{"formula": "AlIn5N6", "sg": "P3m1, trigonal", "case": "neutral missing indium atom (site 1 of 5), supercell size: 36 atoms", "xc": "r2SCAN", "mean outward displacement of first-shell atoms from the defect site [Å]": 0.207, "maximum host-atom displacement Δr_max [Å]": 0.213}
{"formula": "(001) CsBSe3 surface", "sg": "P21/c, monoclinic", "case": "6.1 Å thick", "xc": "PBE", "electron affinity [eV]": 2.94}
{"formula": "L21 InAu2Lu", "xc": "r2SCAN", "density of states within about 0.4 eV of the Fermi energy [states/eV per atom]": 0.357}
{"formula": "ilmenite-type MnNiO3", "sg": "R-3", "case": "(0001) surface, 9.1 Å film", "xc": "PET-OMat-S (machine-learned potential)", "remark": "not the ground state", "γ_surf [J m⁻²]": 0.90}
{"formula": "InGaAl2SbAs3", "sg": "Pm", "xc": "PBEsol", "average distance from Sb to its 4 nearest neighbors [Å]": 2.653, "average distance from As to its 4 nearest neighbors [Å]": 2.527}
{"formula": "Ga4TeSe2S", "sg": "P3m1, trigonal", "case": "neutral gallium antisite on the selenium site (site 1 of 2), supercell size: 32 atoms", "xc": "PBE+D3(BJ)", "remark": "doubtful: the moment doesn't fit the electron count, so bands are partly filled on this k-mesh", "net spin magnetisation per cell [μ_B]": 0.778, "largest local magnetic moment (spin contribution) [μ_B]": 0.110}
{"formula": "FeLiP", "sg": "P4/nmm, tetragonal", "case": "phosphorus-site selenium, 1 out of 8", "xc": "PBE", "density of states within about 0.4 eV of the Fermi energy [states/eV per atom]": 0.469}
{"formula": "SnSi3O8", "sg": "Cmmm", "case": "neutral O vacancy (next to 1 O, 2 Si and 1 Sn), 24-atom cell, from the pure elements", "xc": "PBEsol+D3", "remark": "doubtful: it includes the strain energy of another functional's geometry", "formation energy [eV]": 4.11}
{"formula": "W12PS11Se12", "case": "two-dimensional structure", "xc": "PBE", "cell length a [Å]": 11.30, "separation of the outermost nuclei along the surface normal [Å]": 3.250}
{"formula": "(101) Co2SrAs2 surface", "sg": "I4/mmm, tetragonal", "case": "7.5 Å thick", "xc": "PBE", "work function φ [eV]": 3.97}
{"formula": "CdNa6Br8", "sg": "Fm-3m, cubic", "xc": "PBE+D3(BJ)", "remark": "doubtful: it includes the strain energy of another functional's geometry", "formation energy [eV per atom]": -1.64}
{"formula": "(11-20) SiGe surface", "sg": "P3m1, trigonal", "case": "8.0 Å film with H-terminated surfaces", "xc": "r2SCAN+SOC", "calculated energy gap [eV]": 1.44, "experimental value": "Si0.5Ge0.5 (alloy, amorphous): optical gap = 1.45 eV (film, hydrogenated a-Si,Ge:H, about 50 at.% Ge, glow discharge, Tauc plot)"}
{"formula": "AlWTiC", "sg": "P-3m1, trigonal", "xc": "LDA", "density of states within about 0.4 eV of the Fermi energy [states/eV per atom]": 0.370}
{"formula": "SnMg14Li", "sg": "Amm2, orthorhombic", "xc": "PW91", "density of states within about 0.4 eV of the Fermi energy [states/eV per atom]": 0.404}
{"formula": "SnSeS", "sg": "Imma", "case": "(110) surface, 5.4 Å film", "xc": "PBE", "mean NN distance [Å]": 2.545, "distance between the top and bottom atomic planes of the slab [Å]": 3.290, "minimum interatomic distance [Å]": 2.493}
{"formula": "NbTaN2", "sg": "P-3m1, trigonal", "xc": "PET-OMAD-S (machine-learned potential)", "cell volume per atom [A^3/atom]": 10.7}
{"formula": "HfSSe", "sg": "P3m1, trigonal", "case": "two-dimensional structure, 1 monolayer", "xc": "PBE", "IP [eV]": 5.80}
{"formula": "(11-20) AgMg surface", "sg": "R-3m, rhombohedral", "case": "7.5 Å thick", "xc": "LDA", "γ_surf [J m⁻²]": 1.04}
{"formula": "HfLi2F6", "sg": "P-31m, trigonal", "xc": "PET-MAD-S 1.6 (machine-learned potential)", "cell volume per atom [A^3/atom]": 10.9, "experimental value": "volume = 11.06 Å³/atom (293 K, diffraction)"}
{"formula": "ZrHf2Se6", "case": "two-dimensional structure", "xc": "PBEsol", "electron affinity [eV]": 5.10}
{"formula": "(010) GaIn2As2Sb surface", "sg": "Imm2, orthorhombic", "case": "19.6 Å thick", "xc": "PBEsol+D3(BJ)", "IP [eV]": 4.50}
{"formula": "(110) TlMgLi2 surface", "sg": "Fm-3m, cubic", "case": "7.1 Å thick", "xc": "PBEsol", "work function φ [eV]": 3.68}
{"formula": "ThCr2Si2-type BaPd2As2", "sg": "I4/mmm", "case": "(100) surface, 4.5 Å film", "xc": "PBEsol", "work function φ [eV]": 3.46}
{"formula": "(001) Co2GeSi surface", "sg": "P21, monoclinic", "case": "4.5 Å thick", "xc": "PBEsol", "work function φ [eV]": 4.67}
{"formula": "(110) thortveitite-type Y2Si2O7 surface", "case": "16.3 Å thick", "xc": "PBEsol", "remark": "doubtful: it includes the strain energy of another functional's geometry", "γ_surf [J m⁻²]": 1.05}
{"formula": "CoI2", "sg": "P-3m1, trigonal", "case": "two-dimensional structure, 1 monolayer", "xc": "LDA", "net magnetization [μ_B/atom]": 0.50}
{"formula": "(11-20) GaAgSeTe surface", "sg": "P3m1, trigonal", "case": "7.7 Å thick", "xc": "LDA", "remark": "doubtful: the cells may differ in a second way, such as a distortion that only some of them made, so their differences needn't come from the stated change", "IP [eV]": 5.58}
{"formula": "Ge3Sn2SiN8", "sg": "Pm, monoclinic", "xc": "LDA", "reciprocal of the direction-averaged inverse hole effective mass [m_e]": 1.748}
{"formula": "alpha-quartz SiO2", "sg": "P3221", "case": "(0001) surface, 7.4 Å film", "xc": "Vashishta (force field)", "γ_surf [J m⁻²]": 0.35, "experimental value": "SiO2 (quartz, P3121): mean surface energy = 0.78 J/m² (powder)"}
{"formula": "antiperovskite PdFe3N", "xc": "SevenNet-l3i5 (machine-learned potential)", "cell volume per atom [A^3/atom]": 11.5}
{"formula": "Sn6AgCuAu4", "sg": "P3m1, trigonal", "xc": "LAK", "calculated energy gap [eV]": 0.00}
{"formula": "MoWS2Te2", "sg": "P3m1, trigonal", "case": "neutral missing tungsten atom, supercell size: 24 atoms", "xc": "rev-vdW-DF2", "mean outward displacement of first-shell atoms from the defect site [Å]": -0.014, "maximum host-atom displacement Δr_max [Å]": 0.335}